Simulation summary

When trigonal Ba3Mg2Cu2Bi4 in P-3m1 is calculated with DFT-HSE06, the D_calc is 6.632 g/cm3, the nearest-neighbor distance averaged over all atoms is 3.053 Å, the a-axis length is 4.806 Å, the cell length c is 17.82 Å and the average distance from the Bi site to its first coordination shell is 2.870 Å.
We ran DFT-r2SCAN on Sr2CaSnTe4 in P2/m and found that its formation energy is -1.54 eV per atom.
When tetragonal MoRh2Cu in I4/mmm is calculated with r2SCAN-L, the formation energy is -0.12 eV per atom.
We ran r2SCAN+SOC on tetragonal ordered Hg0.2Zn0.8S in I-4 ((001) in-plane biaxial strain of +1.6%) and found that its calculated band gap is 1.80 eV.
When cubic calcium fluorotitanate in Fm-3m (uniaxially strained by -1% along [110]) is calculated with HSE06+BSE, the electron–hole binding energy of the lowest direct excitonic state is 3.769 eV, the energy of the first bright exciton is 4.520 eV and the n at 589 nm including e–h interaction is 1.564.
We ran GLLB-SC on CaSr3S4 in P4/mmm and found that its hole effective mass m_h* harmonically averaged over directions is 0.664 m0.
When rock-salt BaO in Fm-3m (at 8 GPa) is calculated with DFT-PBEsol, the mean high-frequency relative permittivity is 4.365, the n_∞ (orientational average) is 2.089 and the optical birefringence (extraordinary minus ordinary) is 0.000. Experiment gives BaO (Fm-3m) at ambient pressure an electronic permittivity of 3.83 and a refractive index of 1.98 (at 589.3 nm, 293 K).
We ran PET-MAD-S 1.6+D3(BJ) (machine-learned potential) on hexagonal TlGaSSe in P63mc ((0001) in-plane biaxial strain of +2.4%) and found that its lowest zone-center optical phonon frequency (negative if imaginary) is 18.70 cm^-1.